Computed values

WC run on Fe2PBr (R-3m) finished: avg. Fermi velocity vF = 1.510 10⁵ m/s, largest local spin magnetic moment μ_spin = 0.989 μ_B
DFT-PBE run on LuScTa2O8 (P2) finished: calculated min. direct gap = 4.161 eV
DFT-PBEsol run on HfTi2N3 (I4/mmm), (100) biaxial strain, ε = +1.2% finished: density of states within about 0.2 eV of the Fermi energy = 0.366 states/eV per atom, energy difference ΔE with respect to the unstrained lattice = 4.778 meV/atom, average in-plane normal stress (+ tensile, − compressive) = 6.447 GPa
DFT-PBE run on wurtzite zinc oxide (P6_3mc), (0001) biaxial strain, ε = -0.8% finished: V/N = 12 Å³/atom; vs measured: unstrained ZnO (P63mc): volume = 11.90 Å³/atom (298 K, diffraction)
DFT-PBE run on TlLuS2 (R-3m), uniaxial [0001] strain of -1% finished: calculated min. direct gap = 2.351 eV
WC run on fcc rhodium finished: V/N = 14 Å³/atom; vs measured: volume = 13.75 Å³/atom (diffraction)
DFT-PBE run on Na2ZnSe2 (Ibam), using the Na2ZnS2 cell parameters finished: mean NN distance = 2.590 Å, ⟨d⟩ from the Se site to its 2 NNs = 2.467 Å
DFT-r2SCAN run on RbKRhF6 (F-43m), uniaxial [001] strain of +1.5% finished: largest local spin magnetic moment μ_spin = 0.771 μ_B
DFT-PBEsol run on tantalum disulfide (TaS2) (Pnnm) finished: density of states within about 0.2 eV of the Fermi energy = 0.536 states/eV per atom
TPSS run on ordered Sc0.5In0.5N (R-3m) finished: V/N = 12 Å³/atom
WC run on ScInGaN3 (P3m1), (10-10) biaxial strain, ε∥ = -2.4%, ε⊥ = 0 (remark: doubtful) finished: direction-averaged hole mass mh (harmonic mean) = 0.660 m0
PET-OMAD-S (machine-learned potential) run on Al2AsSb (P3m1), -1% biaxial strain in the (0001) plane finished: minimum optical phonon frequency ω_min at the Γ point (imaginary modes negative) = 57.54 1/cm
DFT-PBE run on ZnSnPAs (Pmm2), uniaxial [010] strain of -1% (remark: without LO-TO splitting) finished: highest-frequency Γ mode without LO–TO splitting = 302 1/cm
DFT-PBEsol run on Fe2CoNi (Fm-3m), at 6 GPa finished: density of states within about 0.2 eV of the Fermi energy = 1.448 states/eV per atom, avg. Fermi velocity vF = 1.993 10⁵ m/s, spin polarisation near the Fermi level = -79.41 %, largest local spin magnetic moment μ_spin = 2.643 μ_B
PET-MAD-S 1.6 (machine-learned potential) run on Hf2TiC3 (P-3m1) finished: polycrystalline shear modulus in the Voigt-Reuss-Hill approximation = 177.3 GPa, Young's modulus E in the Hill approximation = 420.0 GPa, elastic stiffness c11 = 458.7 GPa, elastic stiffness c12 = 107.3 GPa, elastic stiffness c13 = 107.5 GPa, elastic stiffness c33 = 433.5 GPa
DFT-PBEsol run on CoCu9Al2 (P-3m1), under an applied pressure of 2.5 GPa finished: net spin moment = 0.1 Bohr magnetons per atom
SevenNet-l3i5 (machine-learned potential) run on NbSiC2 (P3m1) (remark: without LO-TO splitting) finished: highest-frequency Γ mode without LO–TO splitting = 819 1/cm
rev-vdW-DF2 run on WMoS2Se2 (P-6m2), (0001) biaxial strain, ε = +3% finished: V/N = 20 Å³/atom
DFT-PBE run on RuSbAs (Pmn21) (remark: without LO-TO splitting) finished: highest-frequency Γ mode without LO–TO splitting = 272 1/cm
DFT-PBEsol run on Ge2SiN4 (Cc) finished: me* = 0.30 m0
DFT-PBE run on InGa2AlSe6 (Cm) finished: calculated density = 4.766 g/cm^3, mean NN distance = 2.468 Å, a = 18.87 Å, b = 3.831 Å, cell length c = 7.401 Å, angle between the a and c axes of the conventional cell = 100.4 degrees
DFT-PBEsol run on löllingite-type ruthenium diarsenide finished: a = 5.431 Å, b = 6.171 Å, cell length c = 2.967 Å, calculated density = 8.380 g/cm^3, mean NN distance = 2.435 Å; vs measured: a = 5.41, b = 6.17 Å (on the paper's own axes), density = 8.364 g/cm³ (loellingite, 298 K)
GLLB-SC run on orthorhombic BaBr2 (Pnma) finished: calculated min. direct gap = 7.347 eV
rev-vdW-DF2 run on InAlSeTe (P3m1) finished: me* = 0.11 m0